Simulation summary

Within r2SCAN+U, MgFeGe2O6 (space group #15) is found to have a principal EFG component V_zz at the Mg site of -1.90 ×10²¹ V/m², an asymmetry parameter η of the Mg EFG tensor of 0.14, a magnitude of the Mg quadrupole coupling constant of 9.12 MHz, a position of the highest-frequency peak in the magnesium NQR spectrum of 2.73 MHz, a principal EFG component V_zz at the Fe site of 18.0 ×10²¹ V/m² and an asymmetry parameter η of the Fe EFG tensor of 0.25.
Within r2SCAN, Sc2CuIn (space group Fm-3m) is found to have a mean atoms-in-molecules (AIM) basin volume for Sc of 12.4 Å^3, a mean atoms-in-molecules (AIM) basin volume for Cu of 23.3 Å^3 and a mean atoms-in-molecules (AIM) basin volume for In of 31.4 Å^3.
Within r2SCAN+rVV10, Cs2SiTeS2 (space group C2/m) is found to have a ⟨q_Bader⟩(Cs) of 0.81 e, a ⟨q_Bader⟩(Si) of 2.23 e, a ⟨q_Bader⟩(Te) of -0.99 e and a ⟨q_Bader⟩(S) of -1.43 e.
Within r2SCAN, AgIn6Sn2 (space group #12) is found to have an occupation n_4d per Ag atom of 9.7, an Ag 4d-band center vs. E_F (occupied states) of -5.36 eV, an occupation n_5s per In atom of 1.4, an In 5s-band center vs. E_F (occupied states) of -4.65 eV, an occupation n_5p per In atom of 1.7 and an In 5p-band center vs. E_F (occupied states) of -3.52 eV.
Within r2SCAN, Sr3CaN2Cl2 (space group #8) is found to have an electron effective mass m* of 0.57 mₑ.
Sr3Pt2Au (space group #65) was studied in r2SCAN, where its Sr 4d partial density of states at the Fermi level per eV per Sr atom equals 0.41, its Pt 5d partial density of states at the Fermi level per eV per Pt atom equals 0.077 and its Au 5d partial density of states at the Fermi level per eV per Au atom equals 0.027.
Within r2SCAN, ScCuB4 (space group #55) is found to have an E_f of -0.41 eV/atom.
Au5Zn2Al (space group #55) was studied in r2SCAN, where its R(450 nm) equals 70 %, its R(550 nm) equals 73 %, its R(633 nm) equals 74 % and its R(650 nm) equals 74 %.
MnCo3Zn (space group #63) was studied in r2SCAN, where its Mn 3d partial density of states at the Fermi level per eV per Mn atom equals 0.34, its Co 3d partial density of states at the Fermi level per eV per Co atom equals 0.77 and its Zn 3d partial density of states at the Fermi level per eV per Zn atom equals 0.029.
CsKWSe4 (space group P21/m) was studied in r2SCAN+rVV10, where its centre of gravity of the occupied Se 4p states with respect to the top of the valence band equals -1.92 eV.
CoNi2Pt (space group #25) was studied in r2SCAN, where its C_abs/V of a small sphere in water (400–700 nm) equals 12 μm²/μm³ and its C_abs/V of a small sphere in water (700–1350 nm) equals 3.4 μm²/μm³.
Within r2SCAN+rVV10, TlTmCdCl6 (space group #163) (remark: 4f levels left out) is found to have a ΔE_hull of 21 meV atom⁻¹, a density of 4.32 g/cm3 and a heat of formation with spin-orbit effects included of -1.922 eV/atom.
Within r2SCAN+rVV10, C13H10FNO4S (space group Pc) is found to have an occupation n_2p per N atom of 2.0, a centre of gravity of the occupied N 2p states with respect to the top of the valence band of -7.33 eV, an occupation n_3p per S atom of 1.8, a centre of gravity of the occupied S 3p states with respect to the top of the valence band of -6.36 eV, an occupation n_2p per F atom of 5.3 and a centre of gravity of the occupied F 2p states with respect to the top of the valence band of -5.05 eV.
Pb4IF7 (space group #63) was studied in r2SCAN shifted to the HSE06 gap, where its RI at 589 nm (along a) equals 2.09, its refractive index n_b at 589 nm equals 2.04 and its real part of the refractive index for E ∥ c at 589 nm equals 2.10.
Zr3Co2Ru (space group #123) was studied in r2SCAN, where its real part of the dielectric constant at a wavelength of 633 nm equals 8.4 and its Im(ε) at 633 nm equals 20.
ErPt2Sn (space group #194) was studied in r2SCAN, where its real part of the dielectric constant at a wavelength of 633 nm equals -4.0 and its Im(ε) at 633 nm equals 12.
Zn2MnNbO6 (space group #1) was studied in r2SCAN+U, where its modulus of elasticity in shear equals 74.2 GPa, its Young's modulus equals 194 GPa, its lateral contraction ratio ν equals 0.31, its density equals 5.79 g/cm3, its bulk modulus equals 159 GPa and its universal elastic anisotropy (A_U) equals 0.32.
Tl2Pt(CN)4 (space group P21/c) was studied in r2SCAN with spin–orbit coupling, where its spin splitting ΔE_VB equals 0.00 meV, its linear spin-splitting coefficient for holes equals 0.00 eV Å, its conduction-electron spin splitting equals 0.00 meV and its conduction-band spin-splitting coefficient α equals 0.00 eV Å.
LaAgO3 (space group #57) was studied in r2SCAN, where its modulus of elasticity in shear equals 49.5 GPa, its Young's modulus equals 129 GPa, its lateral contraction ratio ν equals 0.31, its density equals 6.53 g/cm3, its bulk modulus equals 109 GPa and its universal elastic anisotropy (A_U) equals 0.48.
NiPt (space group #59) was studied in r2SCAN, where its CIE 1976 lightness equals 87, its colour parameter a* equals 0.00, its CIELAB b* (+ yellow, − blue) equals 3 and its chroma C* equals 3.
Tl2BaThSe4 (space group P2/m) was studied in HSE06, where its calculated minimum direct band gap equals 1.83 eV, its calculated E_g^SOC equals 1.69 eV and its calculated lowest direct energy gap with spin–orbit effects equals 1.72 eV.
CsYCuCl5 (space group #15) was studied in r2SCAN+rVV10, where its electron effective mass at 9° from the c axis equals 0.59 mₑ, its conduction-band effective mass along b equals 1.5 mₑ and its electron eff. mass (9° off the (100) normal) equals 1.9 mₑ.
Ag5Au5Zn2 (space group #12) was studied in r2SCAN, where its elastic modulus c46 equals 2.3 GPa.
Within HSE06, Ag3ZrCl8 (space group #21) is found to have a calculated E_g of 0.00 eV.
Sr2AsN2 (space group #12) was studied in r2SCAN, where its magnitude of the As quadrupole coupling constant equals 65.6 MHz, its position of the highest-frequency peak in the arsenic NQR spectrum equals 32.9 MHz, its principal EFG component V_zz at the N site equals 7.52 ×10²¹ V/m², its asymmetry parameter η of the N EFG tensor equals 0.05, its magnitude of the N quadrupole coupling constant equals 3.72 MHz and its position of the highest-frequency peak in the nitrogen NQR spectrum equals 2.83 MHz.
P2Se2O9 (space group #9) was studied in r2SCAN, where its elastic modulus c44 equals 41.9 GPa, its elastic modulus c55 equals 36.5 GPa, its elastic modulus c66 equals 55.0 GPa, its elastic modulus c15 equals -11.4 GPa, its elastic modulus c25 equals 2.8 GPa and its elastic modulus c35 equals 0.1 GPa.
NbPtZn (space group #194) was studied in r2SCAN, where its CIE 1976 lightness equals 84, its colour parameter a* equals 0.00, its CIELAB b* (+ yellow, − blue) equals 1 and its chroma C* equals 1.
Y6Se5S (space group #12) was studied in r2SCAN, where its mean atoms-in-molecules (AIM) basin volume for Y equals 16.1 Å^3, its mean atoms-in-molecules (AIM) basin volume for Se equals 31.7 Å^3 and its mean atoms-in-molecules (AIM) basin volume for S equals 27.6 Å^3.
Pt4Cu3Al (space group #139) was studied in r2SCAN, where its E_f equals -0.48 eV/atom.
C4H5CdClN2O3 (space group #14) was studied in r2SCAN+rVV10, where its volume equals 11.0 Å³ per atom. Experimentally, C4H5CdClN2O3 (P21/c) has a volume of 11.52 Å³/atom (293 K, diffraction).
Hf2Fe3Ge (space group R-3m) was studied in r2SCAN, where its ⟨q_Bader⟩(Hf) equals 1.32 e, its ⟨q_Bader⟩(Fe) equals -0.57 e and its ⟨q_Bader⟩(Ge) equals -0.93 e.
Au2Sb (space group #63) was studied in r2SCAN, where its E_f equals 0.04 eV/atom.